Computed values

Crystal	Space group	Case	Theory	Remark	Result	measured
Cu4HfTe4	I-42m	-	HSE	-	computed electronic band gap 2.02 eV	-
CeCu₂Si	Cmcm	-	r²SCAN	-	average volume per atom 17.9 Å^3/atom	-
BaSr₃Ti₄O₁₂	P4/mmm	-	evGW0	-	computed electronic band gap 3.93 eV	Ba0.25Sr0.75TiO3 (alloy, Pm-3m): band gap 3.4 eV (film, UV-vis spectrophotometry)
K₂AgVS₄	Fddd	(011) face	r²SCAN	-	specific surface energy 0.17 J/m²	-
Ag₁₆Hg₇TiSn₈Se₈S₂₄	Cm	-	r²SCAN+rVV10	-	ΔHf -0.31 eV atom⁻¹	-
Rb₂Sn₂O₃	R3̄m	-	HSE	-	computed lowest direct bandgap 1.65 eV; computed SOC-corrected band gap 1.55 eV	-
Y₄Pt₃	R3̄	-	r²SCAN	-	γ (most stable face and termination) 1.03 J/m²; work function of the most stable termination of the lowest-energy surface 3.15 eV	-
Ta₅Re	P4/mmm	-	r²SCAN+rVV10	-	net magnetic moment μ 0.00 Bohr magnetons per atom	-
Fe₂VSe₄	C2/m	-	r²SCAN	-	ΔHf -0.56 eV atom⁻¹	-
wurtzite-stannite copper cadmium germanium sulfide	-	-	r²SCAN, averaged at 300 K, over all directions	-	average hole effective mass 1.03 m₀	-
YNi₄Si	Cmmm	(110) face	r²SCAN	-	r2SCAN E_ads(H₂, molecular) -0.29 eV	-
Mg2ZnS3	Cmc21	(110) surface	r²SCAN	-	ionization energy 6.73 eV	-
BaPd₂Cd₃	P6/mmm	-	r²SCAN+rVV10	-	average volume per atom 22.8 Å^3/atom	-
ilmenite-type magnesium titanate	-	-	HSE	-	computed electronic band gap 5.31 eV	band gap 3.7 eV (geikielite)
ScCuGe	P-62m	-	r²SCAN+rVV10	-	average volume per atom 15.9 Å^3/atom	-
MnZr3(P2O7)4	P1	-	r²SCAN	-	average volume per atom 13.8 Å^3/atom	-
delta-Pd₂Al₃	-	(011̄1) face	r²SCAN	-	specific surface energy 1.37 J/m²	-
TaPd₁₂In₃	P4/mmm	pair: In Ta	PET-MAD, in a cluster expansion on structures that the potential relaxed and DFT didn't	-	E_ord (MLIP-CE) -10 meV per atom	-
Ta₂CuGa₃	P6₃/mmc	(101̄0) face	r²SCAN	-	specific surface energy 1.81 J/m²	-
NaMo3Se3	P63/m	-	HSE	-	computed electronic band gap 0.00 eV	-
DyRh₂P₂	P4/nmm	-	r²SCAN	-	density ρ 9.02 g/cc; energy relative to competing phases 61 meV per atom; DOS(EF) 0.43 per eV per atom	-
LaPtSn₂	Immm	-	r²SCAN+rVV10	-	average volume per atom 24.6 Å^3/atom	-
Ra₃Er₂O₅Br₂	I4/mmm	(001) face	r²SCAN	4f levels left out	electron affinity (semilocal DFT) 1.60 eV; semi-local DFT ionization potential (IP) 6.10 eV	-
Sc₂Ta₂C₃	R3̄m	-	r²SCAN	-	density ρ 8.55 g/cc; energy relative to competing phases 25 meV per atom; E_coh per atom 7.41 eV atom⁻¹; DOS(EF) 0.20 per eV per atom	-
EuPd3B	Pm-3m	(211) surface	r²SCAN+rVV10	-	workfunction 3.66 eV	-
NaSmF4	P1	-	GW (G0W0@r²SCAN)	4f levels left out	computed electronic band gap 11.79 eV	-
RaSn₃O₄	P6̄2c	-	r²SCAN	-	elastic shear modulus 22 GPa; E 55 GPa	-
YHfAs2	R-3m	(10-14) surface	the study of adsorption in HSE06+D4 (starting from r²SCAN's structures)	-	ΔE_H* (HSE06+D4) 0.00 eV; ΔE_S* (HSE06+D4) -0.78 eV; E_ads(H) − E_ads(S) (HSE06+D4) 0.78 eV	-
ZnCoFe4O8	R3m	-	r²SCAN	-	ΔHf -1.59 eV atom⁻¹	-
monocalcium aluminate-II	-	-	r²SCAN	-	ΔHf -3.32 eV atom⁻¹	formation enthalpy -2327 kJ/mol, or -3.445 eV/atom (298 K)
Na₃AgSe₂	Ibam	-	r²SCAN	-	B0 27 GPa	-
Zn₃Te₂Se	Cc	-	G0W0@r²SCAN (with r²SCAN's spin-orbit coupling added)	-	computed direct bandgap Eg,dir (G0W0 with SOC) 2.28 eV; computed ΔEg (direct minus fundamental, SOC-corrected G0W0) 0.00 eV	-